* cubic FePd in Pm-3m, cubic: MEAM (force field) (remark: not the ground state; without LO-TO splitting) maximum zone-center phonon frequency (no LO-TO splitting) 244 cm-1
* K2BiNbO6 in Fm-3m: GGA-PBEsol (remark: without LO-TO splitting) maximum zone-center phonon frequency (no LO-TO splitting) 801 cm-1
* monoclinic MgPb6Se8Zn in P2/m, monoclinic: MACE-MPA-0 (machine-learned potential) (remark: without LO-TO splitting) maximum zone-center phonon frequency (no LO-TO splitting) 206 cm-1
* alpha-Ge3N4: r²SCAN (remark: without LO-TO splitting) maximum zone-center phonon frequency (no LO-TO splitting) 900 cm-1; vs experiment: Ge3N4 (Fd-3m): highest zone-centre phonon 854 cm⁻¹ (polycrystal, Raman)
* hexagonal BN, +3% [11-20] uniaxial strain, lateral dimensions fixed: GFN1-xTB (tight binding) (remark: without LO-TO splitting) maximum zone-center phonon frequency (no LO-TO splitting) 1191 cm-1; vs experiment: unstrained BN (hexagonal layered (h-BN), P63/mmc): highest zone-centre phonon 1365 cm⁻¹ (powder, Raman spectroscopy)
* monoclinic HfN3Zr2 in C2/m, monoclinic: SevenNet-0 (machine-learned potential) (remark: without LO-TO splitting) maximum zone-center phonon frequency (no LO-TO splitting) 475 cm-1
* tetragonal Ba2O6SnZr in P4/mmm, tetragonal: MACE-MPA-0 (machine-learned potential) (remark: without LO-TO splitting) maximum zone-center phonon frequency (no LO-TO splitting) 687 cm-1
* cubic AsGa, uniaxially strained by -2% along [001]: MACE-MPA-0 (machine-learned potential) (remark: without LO-TO splitting) maximum zone-center phonon frequency (no LO-TO splitting) 250 cm-1; vs experiment: unstrained AsGa (F-43m): highest zone-centre phonon 267.5 cm⁻¹ (zone-centre TO phonon)
* monoclinic Ge3Si in C2/m, monoclinic, -0.8% isotropic strain within the (100) plane: GGA-PBEsol (remark: without LO-TO splitting) maximum zone-center phonon frequency (no LO-TO splitting) 460 cm-1
* Al3In in Pm-3m, +1.5% biaxial strain in the (111) plane: DFT-LDA (remark: without LO-TO splitting) maximum zone-center phonon frequency (no LO-TO splitting) 249 cm-1
* trigonal HfS2Se2Zr in P-3m1, trigonal: r2SCAN+rVV10 (remark: without LO-TO splitting) maximum zone-center phonon frequency (no LO-TO splitting) 333 cm-1
* C15 ScAl2 in Fd-3m: SevenNet-l3i5 (machine-learned potential) (remark: without LO-TO splitting) maximum zone-center phonon frequency (no LO-TO splitting) 429 cm-1